Computed values

[HSE06] RuPt7 (Fm-3m, #225): average volume per atom = 14.9 A^3/atom
[r2SCAN] Lu (P6_3/mmc, #194), +3% biaxial strain in the (11-20) plane, other dimensions held: mean distance to the closest neighbouring atom = 3.477 Å, shortest Lu–neighbor distance in the first coordination shell = 3.477 Å, maximum distance from Lu to its first-shell neighbors = 3.584 Å
[PBEsol+SOC] RuNO2F6 (Cmmm, #65), at 6 GPa: maximum site-projected spin moment = 2.031 μB, largest single-atom μ_orb (magnitude) = 0.036 μB
[HSE06] MnIn2S2Se2 (P1, #1): volumetric mass density = 4.411 g/cm3, mean distance to the closest neighbouring atom = 2.492 Å, lattice parameter a = 5.748 Å, b = 5.795 Å, cell parameter along the c axis = 6.981 Å, mean bond length between the In site and its 4 nearest neighbours = 2.538 Å
[PET-MAD-S 1.6 (machine-learned potential)] Ti2TaMoNb2C6 (C2), -1.5% biaxial strain in the (001) plane: lowest q = 0 optical phonon frequency ν_opt (minus sign if imaginary) = 95.07 cm⁻¹
[HSE06] RuGaGe (F-43m, #216): formation enthalpy = -0.12 eV atom⁻¹
[r2SCAN] Hf2SeS (Imma): density of states within about 0.2 eV of the Fermi energy = 0.379 states/eV per atom, G_VRH = 52.52 GPa, E_Hill = 132.1 GPa, Voigt-Reuss-Hill Poisson ratio ν_VRH = 0.257, longitudinal wave speed c_L in a polycrystal = 3.949 km s⁻¹, transverse wave speed c_T in a polycrystalline solid = 2.258 km s⁻¹
[r2SCAN] Mg4GeS5 (I4): formation enthalpy = -1.36 eV atom⁻¹
[HISS+SOC] InAl2SbAs2 (Immm, #71): density of states within about 0.2 eV of the Fermi energy = 0.302 states/eV per atom
[DSH] Ba2AuO2I (R-3m, #166): calculated bandgap energy = 4.76 eV
[PBEsol] Li3NbS3Te (R3m, #160), -2% biaxial strain in the (0001) plane (remark: without LO-TO splitting): top zone-centre optical mode = 477 cm⁻¹
[PBEsol] Cd2Zn3Te5 (I-4m2), +1.2% shear strain between [100] and [001]: strain energy = 0.348 meV per atom, shearing stress = 0.306 GPa
[HSE06] Au4SnSb (C2/m, #12): formation enthalpy = 0.04 eV atom⁻¹
[HSE06] α-GeTe (R3m), +3.6% shear strain between [11-20] and [1-100]: calculated bandgap energy = 0.44 eV; vs observed: unstrained GeTe (R3m): optical gap 0.8 eV (crystalline, approximate absorption edge, probably Burstein-shifted above the true gap)
[HISS+SOC] CsSiS3 (P-1, #2): m_e* = 0.87 m0
[r2SCAN] In2SiGeO7 (Imma, #74): m_e* = 0.27 m0
[HSE03] rock-salt TiC (Fm-3m), +1.5% uniaxial strain along [001], other dimensions held: lowest q = 0 optical phonon frequency ν_opt (minus sign if imaginary) = 491.0 cm⁻¹
[r2SCAN] K2RbBiF6 (R3, #146): m_e* = 1.33 m0
[HSE06+D3(BJ)] 1T-TaSe2: lowest q = 0 optical phonon frequency ν_opt (minus sign if imaginary) = 165.4 cm⁻¹
[PET-OMat-S+D3(BJ) (machine-learned potential)] zircon (ZrSiO4), +2% biaxial strain in the (110) plane: average volume per atom = 11.2 A^3/atom; vs observed: unstrained ZrSiO4 (I41/amd): volume 10.95 Å³/atom (diffraction)
[PET-OMat-S (machine-learned potential)] NbMo4 (R-3m, #166): average volume per atom = 16.2 A^3/atom
[HSE12] CaGa3Al4 (P4/mmm): average volume per atom = 19.7 A^3/atom
[r2SCAN] Ba2CaCdC4O12 (Pm, #6) (remark: without LO-TO splitting): top zone-centre optical mode = 1529 cm⁻¹
[rVV10] SnSTe (P63mc): average volume per atom = 27.7 A^3/atom